Task: estimate the SevenNet-l3i5 (machine-learned potential) result for rutile VO2 [P42/mnm] (remark: doubtful: it relaxed to a cell whose proportions differ from the given one's by over 8%).
Answer: volume 10.3 Å³ per atom
In the lab, VO2 (P42/mnm) shows a volume of 9.77 Å³/atom (diffraction).

Task: estimate the r²SCAN result for CrGe2Se3 [Immm].
Answer: density of states within about 0.2 eV of the Fermi level 0.248 states/eV per atom, spin polarisation near the Fermi level 99.54 % and largest spin moment on one atom 3.807 μB

Q: What does MACE-MPA-0 (machine-learned potential) give for MnFe2Co [Immm, No. 71]?
A: The bulk modulus is 145 GPa.

Task: estimate the rigid-ion Morse (force field) result for TiSi2O6 [C222, No. 21] ((100) biaxial strain, ε∥ = -2.25%, ε⊥ = 0).
Answer: energy relative to the unstrained cell 13.26 meV/atom and mean in-plane stress, positive in tension -6.305 GPa